First-principles data

LiHoCu2Cl6 (Pmn2_1, orthorhombic) by DFT-r2SCAN -> enthalpy of formation -1.7 eV per atom
CoBe2 (Cmcm, orthorhombic), spin-paired calculation by DFT-r2SCAN -> enthalpy of formation -0.2 eV per atom
Os2PtBe (P4mm) by DFT-r2SCAN -> enthalpy of formation -0.2 eV per atom
Pd2BiSb (P-6m2) by DFT-PBEsol -> enthalpy of formation -0.4 eV per atom
vacancy-ordered double perovskite Cs2HfI6 by r2SCAN+rVV10 -> enthalpy of formation -1.5 eV per atom
HoCrO4 (I41/a) by DFT-r2SCAN -> enthalpy of formation -2.9 eV per atom
ScRh2In (P4/mmm) by DFT-r2SCAN -> enthalpy of formation -0.9 eV per atom
Li8SrSi (R-3m, rhombohedral) by DFT-r2SCAN -> enthalpy of formation -0.1 eV per atom
Pb3Ti2Br4 (P-3m1, trigonal) by optB86b-vdW -> enthalpy of formation -0.7 eV per atom
BaCdInH (P4/nmm, tetragonal) by rev-vdW-DF2 -> enthalpy of formation -0.4 eV per atom
Li5OBr3 (Immm, orthorhombic) by DFT-PBEsol -> enthalpy of formation -1.6 eV per atom
NaMgAs (P4/nmm, tetragonal) by DFT-r2SCAN -> enthalpy of formation -0.8 eV per atom
KCuF2 (I-42m, tetragonal) by DFT-r2SCAN -> enthalpy of formation -2.1 eV per atom
BiSBr (Pnma, orthorhombic) by r2SCAN+D4 -> enthalpy of formation -0.6 eV per atom [measured: formation enthalpy = -168.2 kJ/mol (powder, 298 K, decomposition pressure measurements)]
Li2Lu5H2Te6 (P-3m1, trigonal) by DFT-r2SCAN -> enthalpy of formation -1.1 eV per atom
SrPb3Te2I4 (P-3m1) by vdW-DF3-opt2 -> enthalpy of formation -0.9 eV per atom
Ca3BN4 (P4/mmm, tetragonal) by DFT-r2SCAN -> enthalpy of formation -1.1 eV per atom
Y2Cd14Zn3 (R-3m, rhombohedral), spin-paired calculation by DFT-r2SCAN -> enthalpy of formation -0.2 eV per atom
Y2TlC (P63/mmc) by r2SCAN+rVV10 -> enthalpy of formation -0.5 eV per atom
RbBr2Cl (Pnma, orthorhombic) by r2SCAN+rVV10 -> enthalpy of formation -1.2 eV per atom
In3NbS2 (P-6m2) by r2SCAN+rVV10 -> enthalpy of formation -0.7 eV per atom
YRhSn2 (Cmcm, orthorhombic) by DFT-r2SCAN -> enthalpy of formation -0.8 eV per atom
RbZn4AsP2 (P4/mmm, tetragonal) by DFT-HSE06 -> enthalpy of formation -0.4 eV per atom
Zr3Po3Cl14 (P2, monoclinic) by HSE06+D3 -> enthalpy of formation -1.6 eV per atom
anticotunnite Cs2Se by HSE06+D3 -> enthalpy of formation -1.3 eV per atom
InGaAl2N4 (Pm, monoclinic) by DFT-HSE06 -> enthalpy of formation -0.8 eV per atom
Cu2Al (I4/mmm) by DFT-r2SCAN -> enthalpy of formation -0.2 eV per atom [measured: Cu2Al (phase not stated): formation enthalpy = -16.5 kcal/mol (298 K)]
Sb2TeSe2 (R-3m, rhombohedral) by r2SCAN+rVV10 -> enthalpy of formation -0.2 eV per atom
LiCa3NbN4 (I4_1/a, tetragonal) by DFT-r2SCAN -> enthalpy of formation -1.2 eV per atom
Na3TmHg2Pb2 (P4/mmm, tetragonal) by DFT-PBEsol -> enthalpy of formation -0.3 eV per atom
MgCdGeSe4 (Pnma) by DFT-r2SCAN -> enthalpy of formation -0.8 eV per atom
Pb6B10O21 (P-1, triclinic) by DFT-r2SCAN -> enthalpy of formation -2.2 eV per atom